Simulation summary

We ran PBEsol on ordered Cd$_{0.4}$Zn$_{0.6}$O (space group I$\bar{4}$m2, no. 119) and found that its unit-cell edge length a is 3.342 angstrom, its length of lattice vector c is 24.10 angstrom, its ρ is 6.181 g/cm^3 and its mean nearest-neighbor separation is 2.043 angstrom.
We ran PBE+U on Ba$_{2}$RhVO$_{6}$ (space group Fm$\bar{3}$m, no. 225) and found that its unit-cell edge length a is 7.996 angstrom.
Experiment gives YSb (Fm-3m) at ambient pressure a = 6.165 Å (single crystal, 293 K, single-crystal X-ray diffraction). Experiment gives YSb (cubic, Fm-3m) at ambient pressure a density of 5.97 g/cm³. We ran PBEsol on NaCl-type YSb (P = 6 GPa) and found that its unit-cell edge length a is 5.959 angstrom, its ρ is 6.611 g/cm^3, its mean nearest-neighbor separation is 2.980 angstrom, its shortest center-to-vertex distance in the Y coordination polyhedron is 2.980 angstrom, its longest Y bond length in the first coordination shell is 2.980 angstrom and its volume strain ε$_{V}$ is -7.584 %.
We ran PBEsol on Ga$_{4}$Al$_{2}$PAs$_{5}$ (space group Cm, no. 8) (ε$_{biax}$ = +3% in the (100) plane) and found that its unit-cell edge length a is 20.49 angstrom, its length of lattice vector b is 4.106 angstrom, its length of lattice vector c is 7.100 angstrom, its ρ is 4.375 g/cm^3, its mean nearest-neighbor separation is 2.440 angstrom and its shortest center-to-vertex distance in the Al coordination polyhedron is 2.382 angstrom.
We ran PBEsol on ordered Mg$_{0.25}$Zn$_{0.75}$O (space group P3m1, no. 156) and found that its unit-cell edge length a is 3.246 angstrom, its length of lattice vector c is 10.35 angstrom, its ρ is 5.001 g/cm^3, its mean nearest-neighbor separation is 1.970 angstrom, its shortest center-to-vertex distance in the Mg coordination polyhedron is 1.961 angstrom and its longest Mg bond length in the first coordination shell is 1.986 angstrom.
We ran PBEsol on BaPb$_{2}$As$_{2}$O$_{8}$ (space group P1, no. 1) (ε$_{biax}$ = +2% in the (010) plane) and found that its unit-cell edge length a is 5.717 angstrom, its length of lattice vector b is 5.726 angstrom, its length of lattice vector c is 7.768 angstrom, its ρ is 6.829 g/cm^3, its mean nearest-neighbor separation is 1.888 angstrom and its shortest center-to-vertex distance in the Pb coordination polyhedron is 2.299 angstrom.
We ran LDA on ordered Si$_{0.5}$Ge$_{0.25}$Sn$_{0.25}$ (space group P$\bar{4}$m2, no. 115) and found that its unit-cell edge length a is 4.047 angstrom, its length of lattice vector c is 5.749 angstrom, its ρ is 4.364 g/cm^3, its mean nearest-neighbor separation is 2.453 angstrom, its shortest center-to-vertex distance in the Sn coordination polyhedron is 2.546 angstrom and its longest Sn bond length in the first coordination shell is 2.546 angstrom.
We ran PBE+D3(BJ) on Bi$_{2}$Sb$_{2}$S$_{3}$Te$_{3}$ (space group C2/m, no. 12) and found that its unit-cell edge length a is 19.66 angstrom, its length of lattice vector b is 4.124 angstrom, its length of lattice vector c is 7.168 angstrom, its ρ is 6.546 g/cm^3, its mean nearest-neighbor separation is 2.831 angstrom and its angle β between the conventional lattice vectors a and c is 95.47 °.
We ran PBEsol on Ti$_{2}$PdCoSi$_{4}$ (space group Pm, no. 6) (P = 3 GPa) and found that its unit-cell edge length a is 4.688 angstrom, its length of lattice vector b is 3.688 angstrom, its length of lattice vector c is 6.197 angstrom, its ρ is 5.793 g/cm^3 and its mean nearest-neighbor separation is 2.384 angstrom.
Experiment gives unstrained CuI (marshite, F-43m) a density of 5.63 g/cm³. When tetragonal CuI (uniaxially strained by -2% along [110]) is calculated with PBE+D3(BJ), the unit-cell edge length a is 4.034 angstrom, the length of lattice vector c is 6.261 angstrom, the ρ is 6.212 g/cm^3, the mean nearest-neighbor separation is 2.660 angstrom, the shortest center-to-vertex distance in the I coordination polyhedron is 2.660 angstrom and the longest I bond length in the first coordination shell is 2.660 angstrom.
We ran PBE on ZrTiV$_{2}$Co$_{4}$Si$_{4}$ (space group Pm, no. 6) (ε$_{biax}$ = +2% in the (001) plane) and found that its unit-cell edge length a is 6.258 angstrom, its length of lattice vector b is 3.733 angstrom, its length of lattice vector c is 6.838 angstrom, its ρ is 6.124 g/cm^3, its mean nearest-neighbor separation is 2.390 angstrom and its shortest center-to-vertex distance in the Si coordination polyhedron is 2.267 angstrom.
When TlMnGeO$_{4}$ (space group Pnma, no. 62) is calculated with PBE+U, the unit-cell edge length a is 11.20 angstrom, the length of lattice vector b is 6.664 angstrom and the length of lattice vector c is 5.434 angstrom.
We ran PBE on TiNbC$_{2}$ (space group P$\bar{6}$m2, no. 187) and found that its unit-cell edge length a is 3.050 angstrom, its length of lattice vector c is 5.584 angstrom, its ρ is 6.083 g/cm^3 and its mean nearest-neighbor separation is 2.240 angstrom.
When Co5Ni3SiGe3 (space group P3m1) (at 4 GPa) is calculated with PBEsol, the unit-cell edge length a is 3.909 angstrom, the length of lattice vector c is 9.839 angstrom, the ρ is 9.140 g/cm^3, the mean nearest-neighbor separation is 2.316 angstrom, the shortest center-to-vertex distance in the Si coordination polyhedron is 2.262 angstrom and the longest Si bond length in the first coordination shell is 2.585 angstrom.
When HfMoNi (space group Imma) is calculated with PBEsol, the unit-cell edge length a is 4.938 angstrom, the length of lattice vector b is 5.033 angstrom, the length of lattice vector c is 7.482 angstrom, the ρ is 11.90 g/cm^3, the mean nearest-neighbor separation is 2.634 angstrom and the shortest center-to-vertex distance in the Mo coordination polyhedron is 2.469 angstrom.
We ran PBE on MgCdCo$_{4}$O$_{8}$ (space group F$\bar{4}$3m, no. 216) and found that its unit-cell edge length a is 8.313 angstrom, its ρ is 5.785 g/cm^3 and its mean nearest-neighbor separation is 1.951 angstrom.
When GaAlPSb (space group Pmm2) is calculated with PBEsol, the unit-cell edge length a is 4.090 angstrom, the length of lattice vector b is 4.095 angstrom, the length of lattice vector c is 5.812 angstrom, the ρ is 4.255 g/cm^3 and the mean nearest-neighbor separation is 2.463 angstrom.
Measurements on SrCu2O3 (Cmmm) find a = 3.931, b = 11.563, c = 3.493 Å (powder, diffraction, on the paper's own axes). When SrCu2O3 (space group Cmmm) (-1.2% biaxial strain in the (010) plane) is calculated with r2SCAN, the unit-cell edge length a is 3.885 angstrom, the length of lattice vector b is 11.60 angstrom, the length of lattice vector c is 3.472 angstrom, the ρ is 5.575 g/cm^3, the mean nearest-neighbor separation is 2.023 angstrom and the shortest center-to-vertex distance in the Sr coordination polyhedron is 2.605 angstrom.
Experimentally, ScFe2 (P63/mmc) has a = 4.953, c = 8.093 Å (C14 MgZn2 type, polycrystal, X-ray diffraction). We ran PBEsol on hexagonal Laves phase ScFe$_{2}$ and found that its unit-cell edge length a is 4.824 angstrom, its length of lattice vector c is 7.921 angstrom, its ρ is 6.519 g/cm^3, its mean nearest-neighbor separation is 2.543 angstrom, its shortest center-to-vertex distance in the Fe coordination polyhedron is 2.392 angstrom and its longest Fe bond length in the first coordination shell is 2.432 angstrom.
We ran PBE+D3(BJ) on MgCdSn$_{2}$O$_{4}$ (space group Pm, no. 6) (P = 12 GPa) and found that its unit-cell edge length a is 4.907 angstrom, its length of lattice vector b is 3.277 angstrom, its length of lattice vector c is 6.966 angstrom, its ρ is 6.525 g/cm^3, its mean nearest-neighbor separation is 2.043 angstrom and its shortest center-to-vertex distance in the Cd coordination polyhedron is 2.156 angstrom.
When MnFePt$_{2}$ (space group I$\bar{4}$m2, no. 119) is calculated with PBE, the unit-cell edge length a is 3.776 angstrom, the length of lattice vector c is 8.016 angstrom, the ρ is 14.55 g/cm^3, the mean nearest-neighbor separation is 2.670 angstrom, the shortest center-to-vertex distance in the Mn coordination polyhedron is 2.670 angstrom and the longest Mn bond length in the first coordination shell is 2.753 angstrom.
In the lab, ZrO2 (tetragonal, P42/nmc) at ambient pressure shows a = 5.11 Å (face-centred fluorite-type cell) and a density of 6.1 g/cm³ (high-temperature form). We ran PBEsol on tetragonal ZrO$_{2}$ (P = 5 GPa) and found that its unit-cell edge length a is 3.553 angstrom, its length of lattice vector c is 5.105 angstrom, its ρ is 6.351 g/cm^3, its mean nearest-neighbor separation is 2.067 angstrom, its shortest center-to-vertex distance in the Zr coordination polyhedron is 2.067 angstrom and its longest Zr bond length in the first coordination shell is 2.067 angstrom.
We ran PBEsol on ordered Si$_{0.5}$Ge$_{0.5}$ (space group I$\bar{4}$m2, no. 119) (ε$_{biax}$ = -0.8% in the (001) plane) and found that its unit-cell edge length a is 3.891 angstrom, its length of lattice vector c is 16.72 angstrom, its ρ is 3.964 g/cm^3, its mean nearest-neighbor separation is 2.383 angstrom, its shortest center-to-vertex distance in the Si coordination polyhedron is 2.363 angstrom and its longest Si bond length in the first coordination shell is 2.391 angstrom.
We ran PBEsol on K2PtH4 (space group I4/mmm) and found that its unit-cell edge length a is 5.669 angstrom, its length of lattice vector c is 7.658 angstrom, its ρ is 3.743 g/cm^3 and its mean nearest-neighbor separation is 1.977 angstrom.